DFT results

r²SCAN predicts that Ge₄SeTe₃ (space group Cm) has a mh* (harmonic average over directions) of 0.154 m0.
PBEsol gives FeMnPt₃Ni (space group P4mm) (at a pressure of 2 GPa) (remark: not the ground state) a magnetic moment per atom of 1.14 Bohr magnetons per atom.
HSE06+D3 gives C3H9ClPb (space group P21/m) (at 4 GPa) a calculated VBM–CBM gap of 5.30 eV.
LDA predicts that Cu₂Au₃Sb (space group Cmmm) has a DOS within ~0.2 eV of EF of 0.307 states/eV per atom.
r²SCAN+SOC gives Sn3ZnSe4 (space group R-3m) a DOS within ~0.2 eV of EF of 0.075 states/eV per atom.
r²SCAN predicts that WRuCu (space group I4mm) (-2% equibiaxial strain in (110)) has a calculated VBM–CBM gap of 0.00 eV.
HSE06 predicts that GaAlSb2 (space group P-4m2) (P-4m2 order with 22% unlike pairs) has a ΔEf of -0.27 eV/atom.
HSEsol predicts that Pt₂ZnAl₂ (space group P-3m1) (at a pressure of 8 GPa) has a volume of 15.0 Å³ per atom.
r²SCAN+D3(BJ) predicts that C₉H₄IN₃S₂ (space group P2₁/c) has a volume of 13.6 Å³ per atom.
Measurements on GdNbO4 (C2/c) find an optical gap of 4.93 eV (from a fit that allows for excitons, at an unstated temperature, by diffuse reflectance, on a powder). PBEsol predicts that M-gadolinium niobate has a calculated VBM–CBM gap of 3.30 eV.
LDA gives TiRhCo2 (space group P4/mmm) a DOS within ~0.2 eV of EF of 1.317 states/eV per atom and a mean magnitude of the group velocity on the Fermi surface of 2.655 10⁵ m/s.
When Zr3O (P6322) is measured, a = 5.617, c = 5.185 Å (powder, doped, neutron diffraction). r²SCAN gives Zr₃O (space group P6₃22) (+0.5% equibiaxial strain in (0001)) a cell parameter a of 5.680 angstrom, a c of 5.179 angstrom, a D_calc of 6.649 g/cm3, a ⟨dNN⟩ of 2.278 angstrom, a minimum first-shell distance around O of 2.278 angstrom and a longest O bond length in the first coordination shell of 2.278 angstrom.
LDA gives HfTi₃SiC₂ (space group Cmcm) a DOS within ~0.4 eV of EF of 0.492 states/eV per atom.
rSCAN gives Pb₅Ge₆C (space group Pm) (remark: doubtful: it includes the strain energy of another functional's geometry) a ΔEf of 0.39 eV/atom.
HSE06 predicts that B₆NP₄As (space group P3m1) has a calculated VBM–CBM gap of 1.10 eV.
PBEsol gives CrNi₃Al₂ (space group Cmmm) a D_calc of 6.661 g/cm3, a ⟨dNN⟩ of 2.464 angstrom, a cell parameter a of 4.058 angstrom, a unit cell dimension b of 12.19 angstrom, a c of 2.843 angstrom and an average first-shell bond length around the Ni site of 2.605 angstrom.
r²SCAN+D3(BJ) gives Ti₂PtS₄Se₂ (space group Cm) a cell parameter a of 17.68 angstrom, a unit cell dimension b of 3.504 angstrom, a c of 5.818 angstrom, a D_calc of 5.319 g/cm3, a ⟨dNN⟩ of 2.394 angstrom and a lattice parameter β (conventional cell) of 91.02 deg.
LDA gives C₂H₆Hg₂O₆S₂ (space group C2/c) (at a pressure of 4.5 GPa) an electron band mass of 0.62 m0.
ωB97X predicts that Ag₂CuPO₄ (space group P1) (ε_[001] = +0.8%, uniaxial) has a calculated VBM–CBM gap of 6.78 eV.
PBEsol+DMFT gives V3W2C2N3 (space group R3m) a maximum PM-phase persistent d-shell moment of 0.800 μB, a highest instantaneous on-site magnetic moment of the d electrons of 1.944 μB and a quasiparticle mass enhancement of 1.435.
PBEsol gives Nb₆InGa (space group Pm-3) (ε_[111] = -1.2%, uniaxial) a tension-positive uniaxial stress of -1.178 GPa.
r²SCAN gives Y₂Pt₄ZnGa₃ (space group P-4m2) (ε_[110] = -2.4%, uniaxial) a cell parameter a of 4.028 angstrom, a c of 11.13 angstrom, a D_calc of 11.34 g/cm3, a ⟨dNN⟩ of 2.607 angstrom, a minimum first-shell distance around Y of 3.025 angstrom and a longest Y bond length in the first coordination shell of 3.470 angstrom.
r²SCAN gives BaZnIn (space group P-6m2) a DOS within ~0.2 eV of EF of 0.540 states/eV per atom, a mean magnitude of the group velocity on the Fermi surface of 4.365 10⁵ m/s and an energy per atom referenced to the C2/m structure of 9.42 meV/atom.
PET-OMat-S (machine-learned potential) predicts that Ti₃Co₂Si₃ (space group Cmcm) has a lowest Γ-point phonon frequency excluding acoustic modes (imaginary reported as negative) of 88.18 1/cm.